Calculated properties

[LDA] tetragonal titanium iron sulfide (Ti4FeS4) in I4/m, no. 87: net magnetization = 0.21 μB per atom
[r2SCAN+SOC] Ag2ZnSiS2TeSe in Cm: enthalpy of formation = -0.43 eV atom⁻¹
[HSE06+D3(BJ)] Ge3Ga3Sb3SeS2 in P31m, -1% uniaxial strain along [11-20]: calculated lowest direct bandgap = 0.740 eV, strain energy per atom = 0.686 meV atom⁻¹, σ_uniaxial (tensile > 0) = -0.881 GPa
[r2SCAN+rVV10+SOC] Al3InS6 in R3: enthalpy of formation = -1.17 eV atom⁻¹
[PBEsol] t-LaNbO4: atomic volume = 13.8 Å³ per atom; vs measured: LaNbO4 (C2/c): volume 13.95 Å³/atom (diffraction)
[WC] cubic intermetallic Ag7Sn in Fm-3m, no. 225, +1.5% biaxial strain parallel to (111): density of states within about 0.2 eV of the Fermi energy = 0.264 states/eV per atom
[HISS+SOC] rhombohedral niobium tungsten boride (Nb2WB6) in R-3m, no. 166: atomic volume = 8.9 Å³ per atom
[PBEsol+D4] rhombohedral ordered Cs0.5Rb0.5H in R3m, no. 160 (remark: without LO-TO splitting): highest-frequency Γ mode without LO–TO splitting = 754 cm-1